| Crystal | Space group | Case | Theory | Remark | Result | expt. |
|---|---|---|---|---|---|---|
| Mg2GeO4 | Fd-3m | at 10 GPa | r2SCAN+D3(BJ) | - | average volume per atom 9.4 Å3/atom | Mg2GeO4 (Fd-3m) at ambient pressure: volume = 10.01 Å³/atom (diffraction) |
| LiO2Cl | Cmcm | - | LDA | doubtful: it relaxed to a cell whose proportions differ from the given one's by over 8% | E_form -1.13 eV atom⁻¹ | - |
| Hf2Sc3N4 | R-3m | - | PET-OMat-S (machine-learned potential) | - | average volume per atom 13.0 Å3/atom | - |
| AlNi | C2/m | -3% biaxial strain in the (001) plane | r2SCAN | - | average volume per atom 12.1 Å3/atom | unstrained AlNi (Pm-3m): volume = 11.96 Å³/atom (diffraction) |